Within hybrid DFT (HSE06), SnCr2MnSe6 in R3, No. 146 (remark: doubtful: it includes the strain energy of another functional's geometry) is found to have a heat of formation of -0.68 eV atom⁻¹.

Pb2Ta in Fddd, No. 70 was studied in r²SCAN-L (remark: doubtful: it includes the strain energy of another functional's geometry), where its heat of formation equals 0.31 eV atom⁻¹.

Within MACE-MPA-0 (machine-learned potential), cubic VBaO3 (+3% axial strain in the [111] direction) is found to have an atomic volume of 13.1 Å³/atom.

Within DFT (PBEsol), CoFe2Ge in F-43m, No. 216 (+1% (110) biaxial strain) is found to have an atomic volume of 11.3 Å³/atom.

Within rVV10, IrCrTe in Cmcm, No. 63 (under 2 GPa pressure) is found to have an atomic volume of 20.1 Å³/atom.

Within DFT (r2SCAN), ZnTi2N MAX phase (+2% (0001) biaxial strain) is found to have a calculated energy gap of 0.00 eV.

Pb3Zn3SeTe5 in P3m1 was studied in PET-MAD-S 1.6 (machine-learned potential), where its heat of formation equals -0.45 eV atom⁻¹.

Within DFT (PBEsol), MoV2Ti in Immm, No. 71 (constrained to the TiV2Cr lattice) is found to have a S-wave velocity of the polycrystalline material of 2.901 km s⁻¹ and a θD^el of 412.1 K.

ordered Mo0.25W0.75 in Cmcm, No. 63 was studied in MACE-MPA-0 (machine-learned potential), where its heat of formation equals 0.00 eV atom⁻¹.

Within DFT (PBEsol), manganese carbodiimide in P63/mmc, No. 194 (remark: not the ground state) is found to have a heat of formation of 0.05 eV atom⁻¹.

PdMoTiZr in P4mm, No. 99 was studied in hybrid DFT (HSE06), where its mean density of states in a window of roughly ±0.2 eV centred on EF equals 0.474 states/eV per atom and its mean Fermi velocity ⟨vF⟩ equals 4.998 10⁵ m/s.

In the lab, TiTe2 (P-3m1) shows a formation enthalpy of -50.9 kcal/mol. titanium ditelluride in P63mc, No. 186 was studied in hybrid DFT (HSE06) (remark: doubtful: it includes the strain energy of another functional's geometry), where its heat of formation equals -0.83 eV atom⁻¹.

AlIrNbLi in P4/nmm, No. 129 was studied in PBEsol+DMFT, where its largest long-lived d-shell local moment in the paramagnetic state equals 0.087 μB, its maximum equal-time d-shell moment equals 1.737 μB and its mass enhancement m*/m equals 1.058.

Within DFT (r2SCAN), AlAgMg2Te4 in I-42m, No. 121 is found to have an elastic stiffness coefficient c33 of 53.38 GPa, an elastic stiffness coefficient c44 of 20.82 GPa, a Hill-averaged Poisson ratio of 0.337, a polycrystalline longitudinal elastic wave velocity vl of 3.725 km s⁻¹, a S-wave velocity of the polycrystalline material of 1.847 km s⁻¹ and a θD^el of 194.0 K.

Within DFT (LDA), ordered Mn2CoSi0.5Ge0.5 in P-4m2, No. 115 is found to have a calculated energy gap of 0.00 eV.

In the lab, ScN (Fm-3m) shows a volume of 11.46 Å³/atom (diffraction). Within DFT (r2SCAN), rock-salt scandium nitride is found to have an atomic volume of 11.5 Å³/atom.